Computed values

When tetragonal zircon BiVO4 is calculated with HSE, the calculated smallest direct band-gap energy Eg,dir is 3.74 eV and the calculated band gap with SOC is 3.47 eV.
When Cs2NaAsO4 (#11) is calculated with r²SCAN, the volume per atom is 19.3 Å³ per atom. Measurements on it find a volume of 19.27 Å³/atom (diffraction).
When SrAuSn3 (P4/nmm) is calculated with r²SCAN, the crystallographic density Dx is 7.56 g/cm³, the ΔE vs. competing phases is 81 meV/atom, the energy of cohesion is 3.41 eV atom⁻¹ and the N(EF) is 0.30 per eV per atom.
We ran r²SCAN, from the optical spectrum on CaY2C6 (#12) and found that its plasma frequency of the Drude term is 4.77 eV.
We ran HSE on Hg3In2Se6 (#157) and found that its calculated smallest direct band-gap energy Eg,dir is 0.84 eV.
We ran r²SCAN+rVV10 on CaAl2TaN4 (P-3m1) and found that its minimum plasma frequency over polarization directions is 0.19 eV, its solar-weighted absorptance of a planar surface is 60 %, its quasi-static Q_LSPR (−ε1/ε2) at 1550 nm is 5.34, its optical reflectance for 1550 nm light is 69 %, its visible light transmission (VLT) at 10 nm film thickness is 88 % and its polarization contrast in reflectance at 1550 nm is 76 points.
We ran HSE on ZnSO4 (#82) and found that its calculated band gap is 6.69 eV.
When Ni3Zn5 (Cmmm) is calculated with r²SCAN, the average C_abs/V of a small sphere in water (λ = 700–1350 nm) is 5.5 μm² per μm³ and the average C_abs/V of a small sphere in water (λ = 400–700 nm) is 18.0 μm² per μm³.
When YAuO2 (#166) is calculated with HSE (remark: without LO-TO splitting), the highest phonon wavenumber at q = 0 (without LO–TO splitting) is 663 1/cm.
We ran r²SCAN on CuNbS2 (#194) and found that its E_f is -0.87 eV atom⁻¹.
When ThSe (#63) is calculated with r²SCAN, the E_f is -1.56 eV atom⁻¹.
When defect chalcopyrite HgGa2Se4 is calculated with r²SCAN, the averaged effective mass of the heavier carrier type (electron or hole) is 0.83 m₀.
When Ti2MoSn (#63) is calculated with r²SCAN, the E_f is -0.37 eV atom⁻¹.
We ran r²SCAN on SmBiV2O8 (#82) (remark: without LO-TO splitting) and found that its highest phonon wavenumber at q = 0 (without LO–TO splitting) is 839 1/cm.
When Sr(HF)2(HF2)F (P1) (gap: G0W0) is calculated with the Bethe-Salpeter equation (on r²SCAN's bands), the Eb^BSE (lowest singlet exciton) is 1.800 eV, the energy of the first bright exciton relative to the lowest singlet exciton is 0.000 meV, the splitting between the lowest singlet and the first non-dark singlet is 0.000 meV, the total oscillator strength density of the lowest-lying bright exciton is 0.21 per nm³ and the oscillator strength f of the lowest-energy bright exciton, maximized over light polarization is 0.6 per nm³.
We ran r²SCAN on ordered CaI0.75Cl1.25 (#146) and found that its crystallographic density Dx is 3.27 g/cm³, its ΔE vs. competing phases is 53 meV/atom and its energy of cohesion is 3.91 eV atom⁻¹.
We ran PET-OMAD, anharmonic (SCPH), on a structure that the potential relaxed and DFT didn't on HgSc2S4 (#227) (temperature: 300) and found that its static ω_min in the supercell (SCPH, ML potential, T = 300 K) is 37 1/cm, its static frequency of the softest cell-doubling mode at room temperature (SCPH, machine-learned potential) is 37 1/cm, its static SCPH frequency of the lowest zone-center optical mode (when polar) at room temperature using an MLIP is 56 1/cm, its anharmonicity measure σ^A at room temperature (SCPH, MLIP) is 0.31, its vibrational free energy at room temperature from SCPH with a machine-learned potential is -11.8 meV/atom and its onset temperature of phonon stability (SCPH, ML potential) is 0.0 K.
When ThNI (#129) is calculated with optB86b-vdW, the crystallographic density Dx is 7.98 g/cm³ and the ΔE vs. competing phases is -338 meV/atom.
When Li8Ta2O5F4 (#10) is calculated with r²SCAN+rVV10, the calculated Kane parameter Ep for the transition across the lowest direct bandgap is 1.46 eV.
When BeWO4 (#141) is calculated with HSE, the calculated band gap is 3.61 eV.
When LiSr2NF2 (#71) is calculated with r²SCAN, the ⁷Li NQR frequency is 0.337 MHz and the ⁷Li quadrupolar coupling constant is 0.673 MHz.
We ran r²SCAN on TiO(SO4) (#9) and found that its ion-clamped dielectric constant is 3.62.
When ordered KBr0.75Cl0.25 (#221) is calculated with r²SCAN+rVV10, the calculated band gap is 5.20 eV.
When ThPa3Co4Sn4 (#121) is calculated with r²SCAN, the crystallographic density Dx is 10.43 g/cm³, the ΔE vs. competing phases is 11 meV/atom, the energy of cohesion is 5.14 eV atom⁻¹ and the N(EF) is 0.75 per eV per atom.
When BeCO3 (#40) (temperature: 300) is calculated with r²SCAN, the lattice contribution to the thermal conductivity at room temperature, maximized over direction (Boltzmann equation, r2SCAN functional) is 5.15 W m⁻¹ K⁻¹, the lowest directional κL at room temperature (r2SCAN) is 4.02 W m⁻¹ K⁻¹, the lattice thermal conductivity anisotropy κ_max/κ_min at room temperature (r2SCAN) is 1.3, the average lattice thermal conductivity κL at room temperature without isotope scattering (Boltzmann transport equation, r2SCAN) is 4.44 W m⁻¹ K⁻¹, the average phonon broadening relative to mode frequency at room temperature from the BTE with the r2SCAN functional is 6.9 % and the phonon mean free path at 50% cumulative lattice thermal conductivity at room temperature (BTE, r2SCAN) is 5.3 nm.
We ran r²SCAN on SrCu2Sb2 (#129) and found that its volume per atom is 22.4 Å³ per atom.
When K4TaSe4F (#215) (gap: HSE06) is calculated with the Bethe-Salpeter equation (on r²SCAN's bands, from HSE06's gap), the energy of the lowest optically active exciton (with Eg from HSE06) is 2.01 eV.
When Pb2GaNbO6 (#36) is calculated with r²SCAN (remark: or more), the electron effective mass in the heaviest direction is 50 m₀.
When NiIn2 (I4/mcm) is calculated with GGA-PBEsol, the PBEsol orientation-averaged coefficient of linear thermal expansion α at room temperature in the full quasiharmonic approximation is 20.4 10⁻⁶/K and the proportion of the expansion from γ > 0 modes offset by γ < 0 modes at room temperature in PBEsol is 0.0 %.
When Zr2COI2 (#13) is calculated with r²SCAN+D4, the volume per atom is 25.1 Å³ per atom.
We ran r²SCAN on ZnGa2Se4 (#112) and found that its volume per atom is 24.2 Å³ per atom.
We ran r²SCAN, static, by perturbation theory on K4BaSi3O9 (#40) and found that its maximum static SHG coefficient for parallel polarizations is 0.61 pm/V and its powder average of the second-order non-linear coefficient d at zero frequency is 0.26 pm/V.